Q: What does DFT-r2SCAN give for Sc4Ni3Si [#25]?
A: The formation enthalpy is -0.55 eV/atom.

Q: What does r2SCAN+rVV10 give for CsLi2Cl3 [#60]?
A: The 5p orbital population per Cs atom (occupied states) is 6.0, the mean energy of the filled cesium 5p states measured from the valence band edge is -5.96 eV, the 3p orbital population per Cl atom (occupied states) is 5.8 and the mean energy of the filled chlorine 3p states measured from the valence band edge is -0.86 eV.

Q: What does DFT-r2SCAN give for FeRh4CuAl2 [P4/mmm]?
A: The single-crystal elastic constant C11 is 366 GPa, the single-crystal elastic constant C12 is 113 GPa, the single-crystal elastic constant C13 is 167 GPa, the single-crystal elastic constant C33 is 309 GPa, the single-crystal elastic constant C44 is 123 GPa and the single-crystal elastic constant C66 is 70.9 GPa.

Task: estimate the DFT-r2SCAN result for MgNi2Zn [#139].
Answer: formation enthalpy -0.18 eV/atom

Task: estimate the DFT-HSE06 result for Cu3Nb2O8 [#2].
Answer: calculated electronic band gap 3.26 eV
In experiments on Cu3Nb2O8 (P-1), the band gap is 2.5 eV (film, 145 nm, 295 K, UV-vis absorption edge).

Task: estimate the DFT-r2SCAN result for SrLa2Ni [#160].
Answer: cell volume per atom 37.9 Å³ per atom

Q: What does DFT-r2SCAN give for Zr3Mn2Ga6 [Pmmn]?
A: The average net Bader charge per Zr atom is 1.34 e, the average net Bader charge per Mn atom is 0.17 e and the average net Bader charge per Ga atom is -0.72 e.

Task: estimate the DFT-r2SCAN result for NiCo2IrSe8 [P2/m].
Answer: average net Bader charge per Ni atom 0.59 e, average net Bader charge per Co atom 0.58 e, average net Bader charge per Ir atom 0.23 e and average net Bader charge per Se atom -0.25 e